First-principles data

HSE run on Rb₃Mn₂F₇ (space group I4/mmm) finished: calculated energy band gap = 5.17 eV
r2SCAN+rVV10 run on Sr₆N₂Te₃ (space group R-3c) finished: calculated energy band gap = 2.07 eV
HSE run on Li₅Ni₅Sn₂O₁₂ (space group C2) finished: calculated energy band gap = 1.96 eV
HSE run on Ba₃CdPu₂O₉ (space group P-3m1) finished: calculated energy band gap = 3.03 eV
r2SCAN+rVV10 run on Cs₂CoAt₄ (space group P2₁/m) finished: calculated energy band gap = 1.66 eV
HSE run on NaPdGaO₄ (space group Imma) finished: calculated energy band gap = 2.66 eV
HSE run on C₁₆H₈I₂N₂O₂ (space group P2₁/c) finished: calculated energy band gap = 1.53 eV; vs measured: C16H8I2N2O2 (P21/c): optical gap = 1.68 eV (film, 20 nm, UV-vis absorption)
HSE run on Na₄Y₃InO₈ (space group R-3m) finished: calculated energy band gap = 4.48 eV
r2SCAN+rVV10 run on Ba4IrAu (space group C2/c) finished: calculated energy band gap = 0.00 eV
HSE run on HgRh2S4 (space group Fd-3m) finished: calculated energy band gap = 1.69 eV
HSE run on NH4NaNi3(P2O7)2·2H2O (space group C2/c) finished: calculated energy band gap = 5.80 eV
HSE run on Pa₂N₂S (space group P-3m1) finished: calculated energy band gap = 0.30 eV
HSE run on Mg₄MnTe₄Se (space group I-4) finished: calculated energy band gap = 3.20 eV
r²SCAN run on TlY(SeO₄)₂ (space group P-3m1) finished: calculated energy band gap = 4.82 eV
HSE run on Li₂Mg(SeO₃)₂ (space group P-3) finished: calculated energy band gap = 5.36 eV
r²SCAN run on RbNiRhS₃ (space group P2₁/m) finished: calculated energy band gap = 0.25 eV
HSE run on Na₂Ru(OH)₆ (space group P-3) finished: calculated energy band gap = 2.28 eV
HSE run on LiBaLuO₃ (space group Cmcm) finished: calculated energy band gap = 4.39 eV
HSE run on Rb₂Ce₂PuS₆ (space group C2/m) finished: calculated energy band gap = 0.88 eV
HSE run on C₁₀H₇ClN₄ (space group P-1) finished: calculated energy band gap = 3.53 eV
HSE run on Sr(NH₂)₂ (strontium amide) (space group P2₁/c) finished: calculated energy band gap = 3.77 eV
r2SCAN+rVV10 run on C₁₂H₁₂HgN₆O₈ (space group P-1) finished: calculated energy band gap = 2.96 eV
r²SCAN run on Pd₆SnTe (space group P4/mmm) finished: calculated energy band gap = 0.00 eV
r²SCAN run on Y6ZnSi2 (space group Immm) finished: calculated energy band gap = 0.00 eV
r2SCAN+rVV10 run on SnSb₂Te₃ (space group P-3m1) finished: calculated energy band gap = 0.00 eV
HSE run on alpha-uranyl hydroxide finished: calculated energy band gap = 3.91 eV
HSE run on ordered AgSn₀.₅Ge₀.₅Se₂ (space group Pmn2₁) finished: calculated energy band gap = 1.52 eV
r2SCAN+rVV10 run on Li₂TlScCl₆ (space group R-3) finished: calculated energy band gap = 3.90 eV
HSE run on Ba₇Fe(BO₃)₆ (space group R-3) finished: calculated energy band gap = 0.00 eV
r²SCAN run on Sc₃Cu₂Ga (space group P4/mmm) finished: calculated energy band gap = 0.00 eV
HSE run on Cd₃GeSe₂F₆ (space group C2/m) finished: calculated energy band gap = 3.03 eV
r²SCAN run on Hf3TiN (space group C2/m) finished: calculated energy band gap = 0.00 eV